First-principles data

Compound, Symmetry, experiment, Theory, Result
Cs2HfF6, P-3m1, "a = 6.39, c = 5 Å (diffraction)", AM05, lattice parameter a 6.437 Å; c-axis length 5.165 Å
hexagonal CrH, -, "bulk modulus 248 GPa (298 K, DAC XRD compression)", optB86b-vdW, B0 258 GPa
PdCrO₂, "R3̄m, #166", -, vdW-DF-cx, heat of formation -1.45 eV per atom
L12 ScAl₃, -, "a = 4.103 Å (L12 ordered cubic, 300 K)", optB88-vdW, lattice parameter a 4.102 Å